Simulation summary

According to EAM (force field), AgPt8 (P-31m, #162) has an average volume per atom of 15 A^3/atom.
At the PET-MAD-S 1.6+D3(BJ) (machine-learned potential) level, ordered SrSi0.75Ge0.25F (Pm, #6) shows an average volume per atom of 20 A^3/atom.
According to LDA, Ru6MoCr (P-6m2, #187) has an average volume per atom of 13 A^3/atom.
At the r²SCAN level, Al4RuFeTi2 (P-4m2, #115) shows an average volume per atom of 14 A^3/atom.
At the r²SCAN level, Cu7GaAl4 (P-1) shows an average volume per atom of 13 A^3/atom.
According to PBEsol, AgNaN2O4 (Fdd2, #43) has an average volume per atom of 14 A^3/atom. Experimentally, it has a volume of 14.39 Å³/atom (diffraction).
According to HSE06, Ba12AlZn2 (I4/m) has an average volume per atom of 53 A^3/atom.
According to EAM (force field), Cu2CoTi2 (I4/mmm, #139) has an average volume per atom of 14 A^3/atom.
At the PET-OMat-S (machine-learned potential) level, AgCuCeK2S4 (Cm, #8) shows an average volume per atom of 24 A^3/atom.
According to PBEsol, W3Mo3SrS8 (P1, #1) has an average volume per atom of 18 A^3/atom.
According to r²SCAN, AlPdTi (P63/mmc, #194) has an average volume per atom of 15 A^3/atom.
At the MS-B86bl level, Zr2PdCo3Si4 (C222, #21) shows an average volume per atom of 14 A^3/atom.
According to MS-PBEl, Ru3OsTi2Si2 (Pn-3m, #224) has an average volume per atom of 13 A^3/atom.
According to PET-OMat-S (machine-learned potential), Co3Ta2 (Fdd2, #43) has an average volume per atom of 13 A^3/atom.
At the PBEsol level, Cu7Pt3Co2 (Cmmm, #65) shows an average volume per atom of 12 A^3/atom.
At the PBEsol level, Pb3S2Te (C2/m, #12) shows an average volume per atom of 28 A^3/atom.